Simulation summary

| Formula | Space group | Case | Method | Remark | Highest zone-center phonon frequency [cm⁻¹] | observed |
|---|---|---|---|---|---|---|
| rhombohedral Al$_{7}$P$_{5}$Sb$_{2}$ | R3m | - | PBEsol | without LO-TO splitting | 460 | - |
| rhombohedral Ta$_{2}$CoAl$_{3}$ | R-3m | under uniaxial strain of +1% in the [11-20] direction | EAM (force field) | doubtful: it relaxed to a cell whose proportions differ from the given one's by over 8%; without LO-TO splitting | 450 | - |
| trigonal Mg$_{4}$Zn$_{4}$S$_{7}$Se | P3m1 | - | PET-OMat-S+D3(BJ) (machine-learned potential) | without LO-TO splitting | 411 | - |
| hexagonal copper(II) sulphide | P6$_{3}$mc | (0001)-plane biaxial strain: +1.2% | r²SCAN | without LO-TO splitting | 325 | CuS (P63/mmc): highest zone-centre phonon = 475 cm⁻¹ (film, Raman spectroscopy) |
| RuPtO4 | Cmmm | - | HSE12s+SOC | without LO-TO splitting | 816 | - |
| rhombohedral Hg$_{2}$Zn$_{3}$Se$_{4}$Te | R3m | at a pressure of 2 GPa | MACE-MPA-0 (machine-learned potential) | without LO-TO splitting | 218 | - |
| orthorhombic Sr$_{2}$CdBi$_{2}$ | Cmc2$_{1}$ | - | r²SCAN | without LO-TO splitting | 144 | - |
| NiPtAg2O4 | P2/m | +1.5% uniaxial strain along [010] | PBEsol | without LO-TO splitting | 665 | - |
| orthorhombic InAl$_{5}$P$_{6}$ | C222 | - | PBEsol | without LO-TO splitting | 442 | - |
| hexagonal LaCuAs | P-6m2 | - | SevenNet-0 (machine-learned potential) | without LO-TO splitting | 164 | - |
| orthorhombic magnesium orthogermanate | Imma | - | r²SCAN | without LO-TO splitting | 716 | Mg2GeO4 (Fd-3m): highest zone-centre phonon = 777 cm⁻¹ (powder, Raman) |
| hexagonal BaMgAg | P-6m2 | - | PET-OMAD-S (machine-learned potential) | without LO-TO splitting | 204 | - |